Simulation summary

Hf4C2SbTe (P-6m2) was studied in rVV10, where its density of states within about 0.2 eV of the Fermi energy equals 0.346 states/eV per atom. Al4 Co1 Pt2 (R-3m) ((0001) biaxial strain, ε = -1.2%) was studied in HSE06, where its calculated band gap equals 0.00 eV. ordered In0.5Ga0.5Te (P3m1) ((0001) biaxial strain, ε = +2.4%) was studied in rVV10, where its lowest q = 0 optical phonon frequency ν_opt (minus sign if imaginary) equals 18.86 1/cm. Within LDA, infinite-layer CaCuO2 (ε_[110] = +1.5%, uniaxial) is found to have a density of states within about 0.2 eV of the Fermi energy of 0.175 states/eV per atom, a mean carrier speed at the Fermi energy of 6.687 10⁵ m/s, an energy relative to the unstrained structure of 2.445 meV per atom and a uniaxial stress (tension positive) of 4.975 GPa. FeNbO4 (Pnc2) (on the lattice of ScNbO4) was studied in evGW@r²SCAN, where its calculated band gap equals 4.35 eV. When unstrained FeNbO4 (alloy, Pbcn) is measured, the band gap is 2.08 eV (photoelectrochemical spectral response). NbReSe2Te2 (P3m1) was studied in HSE06 (remark: doubtful: it includes the strain energy of another functional's geometry), where its formation energy per atom equals -0.39 eV per atom. Within HSE06+D3(BJ), S4 Te2 Zr3 (P3m1) ((0001) biaxial strain, ε = -1%) is found to have a calculated band gap of 0.00 eV. Within r²SCAN, Co1 Ni4 Pt1 (P2/m) is found to have a density of states within about 0.4 eV of the Fermi energy of 0.995 states/eV per atom, a spin polarization near the Fermi level of -72.33 %, a max. Γ phonon freq. (computed cell) of 280.1 1/cm and a largest local magnetic moment (spin contribution) of 2.063 Bohr magnetons. Within PBEsol, Nb5 Sb2 Ti1 (P-4m2) is found to have a density of states within about 0.2 eV of the Fermi energy of 0.986 states/eV per atom, a Voigt–Reuss–Hill shear modulus of 69.20 GPa, a Young's modulus E in the Hill approximation of 183.7 GPa, an elastic constant C11 of 298.6 GPa, an elastic constant C12 of 115.0 GPa and an elastic constant C13 of 117.8 GPa. Within PET-OMat-S (machine-learned potential), AlIn2Se2S2 (C2/m) is found to have a K0 of 47 GPa. Nb4ZnC2P (P-6m2) was studied in r²SCAN+SOC, where its density of states within about 0.2 eV of the Fermi energy equals 0.298 states/eV per atom. NiGe2 (Pnnm) was studied in PBEsol, where its density of states within about 0.2 eV of the Fermi energy equals 0.370 states/eV per atom, its Voigt–Reuss–Hill shear modulus equals 61.91 GPa, its Young's modulus E in the Hill approximation equals 159.1 GPa, its orientationally averaged unscreened plasma frequency equals 5.616 eV, its direction-averaged ρλ equals 11.63 10⁻¹⁶ Ω m² and its νH equals 0.285. NaLi2Zr3Rh3Sn3 (Imm2) (at 3 GPa) was studied in r²SCAN+rVV10+SOC, where its calculated band gap equals 1.50 eV. Au1 Ba1 In1 Pt1 (R3m) was studied in SevenNet-l3i5 (machine-learned potential), where its lowest q = 0 optical phonon frequency ν_opt (minus sign if imaginary) equals 55.76 1/cm. Within HSE06, Al1 B2 N3 (P3m1) (under 1.5 GPa pressure) is found to have a calculated direct gap Eg,dir of 5.800 eV. As2 Nb1 P2 Ta1 (P-1) was studied in r²SCAN, where its max. Γ phonon freq. (computed cell) equals 373.4 1/cm and its mixing enthalpy with respect to C2/m NbAsP and C2/m TaAsP equals -0.515 meV per atom. B1 N1 S2 Y4 (P2/m) was studied in PBEsol, where its volume equals 18.4 Å³ per atom. ordered NiGa0.5Al0.5 (P4/mmm) was studied in r²SCAN, where its density of states within about 0.2 eV of the Fermi energy equals 0.390 states/eV per atom, its mean carrier speed at the Fermi energy equals 7.233 10⁵ m/s, its Voigt–Reuss–Hill shear modulus equals 66.95 GPa, its Young's modulus E in the Hill approximation equals 178.4 GPa, its elastic constant C11 equals 217.4 GPa and its elastic constant C12 equals 157.9 GPa. Within PBEsol, Hf2CSn MAX phase (P63/mmc) (strained +2.25% in shear between [1-100] and [0001]) (remark: without LO-TO splitting) is found to have a maximum zone-center phonon frequency (no LO-TO splitting) of 604 1/cm. Within PBEsol, ordered CdS0.8Se0.2 (I-4) is found to have a volume of 25.3 Å³ per atom. C1 Cr1 V1 (P3m1) (cell parameters taken from HfCrC) was studied in TPSS, where its density of states within about 0.2 eV of the Fermi energy equals 0.733 states/eV per atom and its mean carrier speed at the Fermi energy equals 2.559 10⁵ m/s. Within r²SCAN, Cd2 Ga1 Na1 S1 Se3 (Cm) is found to have a density of 4.537 g/cm^3, an average nearest-neighbour interatomic distance of 2.454 Å, a unit cell dimension a of 8.920 Å, a cell length b of 8.835 Å, a cell length c of 6.982 Å and a ∠(a, c) of the conventional cell of 128.7 °. Within DD-r²SCANH, cesium lead iodide (I4/mcm) is found to have a calculated direct gap Eg,dir of 2.734 eV. Within r²SCAN, Ba1 In1 Sb1 (P3m1) is found to have a unit cell dimension a of 4.785 Å, a cell length c of 5.534 Å, a density of 5.658 g/cm^3 and an average nearest-neighbour interatomic distance of 3.175 Å. Within r²SCAN, Au1 Cl1 Cs1 K1 (R3m) is found to have a total (electronic + ionic) dielectric constant of 5.8. Within PBEsol, tetra-auricupride (AuCu) (ε_[100] = +2%, uniaxial) is found to have a lowest q = 0 optical phonon frequency ν_opt (minus sign if imaginary) of 145.5 1/cm. Within PBEsol, Lu1 O4 S3 Sc3 (Amm2) (remark: doubtful: the cell and its end members may not have kept one structure) is found to have a mixing enthalpy with respect to Amm2 Lu4S3O4 and Amm2 Sc4S3O4 of 16.24 meV per atom. Within PET-OMat-S (machine-learned potential), Ba2Au3Ga (Pmm2) (remark: without LO-TO splitting) is found to have a maximum zone-center phonon frequency (no LO-TO splitting) of 159 1/cm. Within r²SCAN, Al1 Ga3 N3 Sb1 (Cm) is found to have a density of states within about 0.2 eV of the Fermi energy of 0.027 states/eV per atom. C1 Mo3 N3 Ti1 (P3m1) was studied in PBEsol, where its calculated band gap equals 0.00 eV. Within PBEsol, Cs1 H2 K4 Rb1 Te2 (I4/mmm) (ε_[110] = -1.5%, uniaxial) is found to have a volume of 32.0 Å³ per atom. Within r²SCAN, Mg2 Ra1 S2 Se1 (Immm) is found to have a volume of 25.0 Å³ per atom.